Computed values

## NpFe2 (Fd-3m)
r2SCAN+SOC results
remark: doubtful
density of states within about 0.2 eV of the Fermi level: 1.485 states/eV per atom
largest spin moment on one atom: 3.609 μB
largest orbital moment on one atom, in size: 1.386 μB
expt.: ordered moment = 1.35 μB (polycrystal, for Fe, neutron diffraction)

## GaAlBAs3 (Cm)
r²SCAN results
longitudinal speed of sound in a polycrystal: 6.004 km/s
transverse speed of sound in a polycrystal: 3.590 km/s
elastic Debye temperature: 439.2 K

## AgSbSe (Pnma), +1.6% [001] uniaxial strain, lateral dimensions fixed
SG4 results
energy relative to the unstrained cell: 1.327 meV/atom
uniaxial stress, positive in tension: 0.958 GPa

## MnCu7 (I4/mmm)
r²SCAN results
density of states within about 0.4 eV of the Fermi level: 0.328 states/eV per atom
largest spin moment on one atom: 3.943 μB

## Pb6Si3C (R3m)
TPSS results
calculated band gap: 0.0 eV

## Ge3PbC4 (Pm)
r²SCAN results
formation energy: 0.9 eV per atom

## Cs2RbCrF6 (Fm-3m)
MACE-MPA-0 (machine-learned potential) results
bulk modulus: 31 GPa

## TiNb5Si3 (R3)
PET-OMat-S (machine-learned potential) results
elastic constant C44: 55.07 GPa
Poisson's ratio (Hill average): 0.414
longitudinal speed of sound in a polycrystal: 5.333 km/s
transverse speed of sound in a polycrystal: 2.043 km/s
elastic Debye temperature: 264.9 K